First-principles data

formula, symmetry, case, functional, remark, result, measured
ordered ZrS1.25Se0.75, "Pm, #6", -, PBE+D3(BJ), -, formation energy from the elements -1.37 eV per atom, -
ZrSi, Cmmm, on the lattice of TiSi, PET-OMat-S (machine-learned potential), -, lowest zone-centre optic mode frequency (negative when imaginary) 187.9 1/cm, -
D019 Ti3Sn, P63/mmc, at 6 GPa, GGA-PBEsol, -, computed Eg 0.00 eV, -
Au2GaAlS4, I-4, at 6 GPa, GGA-PBE, -, unit-cell edge length a 5.550 Å; c lattice constant 10.41 Å; ρ 6.409 g/cm3; mean nearest-neighbour (NN) spacing 2.299 Å; d_min(S–first shell) 2.240 Å; longest S bond length in the first coordination shell 2.463 Å, -
NiC3Sb4, "I-42m, #121", P = 4 GPa, GGA-PBE, -, unit-cell edge length a 5.274 Å; c lattice constant 10.28 Å; ρ 6.761 g/cm3; mean nearest-neighbour (NN) spacing 2.239 Å; mean distance d_avg of the 4 nearest atoms from the Sb site 2.265 Å, -
YAlO3, "R-3, #148", P = 2 GPa, GGA-PBEsol, -, unit-cell edge length a 5.195 Å; c lattice constant 14.23 Å; ρ 4.909 g/cm3; mean nearest-neighbour (NN) spacing 1.963 Å; d_min(Y–first shell) 2.159 Å; longest Y bond length in the first coordination shell 2.360 Å, "YAlO3 (perovskite, Pnma) at ambient pressure: density = 5.35 g/cm³ (from unit-cell volume)"
cubic perovskite PbZrO3, -, -, LDA, -, computed Eg 2.26 eV, -
GaAl3N2P2, "Pm, #6", -, GW (G0W0@PBE), -, computed direct band gap 1.758 eV, -
ScBi2FeO6, "R3, #146", uniaxial strain ε = -0.75% along [0001], HSEsol, not the ground state, largest atomic spin magnetic moment 3.971 Bohr magnetons, -
BaSrOSe, "P4/mmm, #123", lattice parameters set to BaSrOS values, GGA-PBE, -, conduction-band effective mass 0.37 m0, -
Na5LiF6, "C2/m, #12", -, HSE06@PBE, -, computed direct band gap 8.486 eV, -
Cu2ScGaO4, "P-3m1, #164", -, GGA-PBEsol, -, polycrystalline transverse sound velocity 3.053 km s⁻¹; Debye temperature from elastic wave velocities 449.1 K, -
NaBiCl4, -, "isolated sheet, biaxial strain ε∥ = +2%", HSE06@PBE, -, ionization potential 8.13 eV, -
CaLaPd4Ge4, C2/m, -, GGA-PBEsol, -, V/N 18.8 Å3/atom, -
SbGa2AlN4, "P-42m, #111", -, LAK, -, D(E) averaged from about 0.2 eV below to about 0.2 eV above EF 0.179 states/eV per atom, -
ordered Cd0.5Hg0.5Se, "P3m1, #156", uniaxial strain ε = +1.2% along [1-100], GGA-PBE, -, unit-cell edge length a 4.446 Å; c lattice constant 7.184 Å; ρ 6.417 g/cm3; mean nearest-neighbour (NN) spacing 2.700 Å; d_min(Hg–first shell) 2.710 Å; longest Hg bond length in the first coordination shell 2.719 Å, -
ordered CuCl0.25I0.75, "Cm, #8", P = 0.5 GPa, LDA, -, V/N 23.7 Å3/atom, -
CaFe2AlC3, "P6_3/mmc, #194", -, GGA-PBE, -, net magnetic moment μ 0.00 μ_B/atom, -
Si5GeN8, Pm, "+2.4% uniaxial strain along [010], other dimensions held", PET-MAD-S 1.6 (machine-learned potential), -, strain energy Es 9.111 meV atom⁻¹; uniaxial stress (tension positive) 11.30 GPa, -
YScAl2N4, Fmmm, -, SevenNet-0 (machine-learned potential), -, V/N 11.0 Å3/atom, -
Pb2CGe, "R3m, #160", "[0001], [1-100] shear strain component = +1.8%", PET-OMAD-S (machine-learned potential), -, strain energy Es 0.606 meV atom⁻¹; shear stress σs 0.391 GPa, -
SnAsF, "P3m1, #156", -, PBE+D3(BJ), -, unit-cell edge length a 3.979 Å; c lattice constant 4.684 Å; ρ 5.499 g/cm3; mean nearest-neighbour (NN) spacing 2.605 Å, -
In2ScAlN4, "Cm, #8", uniaxial strain ε = +2% along [100], r²SCAN+rVV10, -, directionally averaged hole effective mass (harmonic mean) 1.659 m0; strain energy Es 2.828 meV atom⁻¹; uniaxial stress (tension positive) 3.464 GPa, -
rock-salt TaC, Fm-3m, -1.5% uniaxial strain along [001], GGA-PBE, without LO-TO splitting, highest optical phonon frequency at Γ 599 1/cm, -
MnP-type CrP, "Pnma, #62", -, GGA-PBEsol, -, unit-cell edge length a 5.288 Å; lattice parameter b 3.024 Å; c lattice constant 5.898 Å; ρ 5.843 g/cm3; mean nearest-neighbour (NN) spacing 2.286 Å; minimum Cr–neighbor distance d_min 2.286 Å, "a = 5.36, b = 3.11, c = 6.02 Å (on the paper's own axes), density = 5.49 g/cm³ (theoretical density)"
KBiZr2O6, "Fm-3m, #225", -, r²SCAN+SOC, -, conduction-band effective mass 0.35 m0, -
TiSnSe4, "P2/m, #10", -, rVV10, -, computed Eg 0.00 eV, -
PdNi3Ge4, "Pm, #6", uniaxial strain ε = +3% along [010], SevenNet-0 (machine-learned potential), -, strain energy Es 1.225 meV atom⁻¹; uniaxial stress (tension positive) 1.007 GPa, -
NaLaHf2O6, I-42m, -, WC, -, directionally averaged hole effective mass (harmonic mean) 1.143 m0, -
ZrNbN2, "I4_1/amd, #141", "(001) biaxial strain, ε = +2%", LDA, -, out-of-plane strain normal to (001) -0.717 %, -
Sr2LuIn, "Fm-3m, #225", -, GGA-PBE, -, D(E) averaged from about 0.2 eV below to about 0.2 eV above EF 0.556 states/eV per atom; mean magnitude of the group velocity on the Fermi surface 3.751 10⁵ m/s, -
AgCuAu2Sn2, "Immm, #71", uniaxial strain ε = -0.75% along [001], PBE+D3(BJ), -, D(E) averaged from about 0.2 eV below to about 0.2 eV above EF 0.331 states/eV per atom, -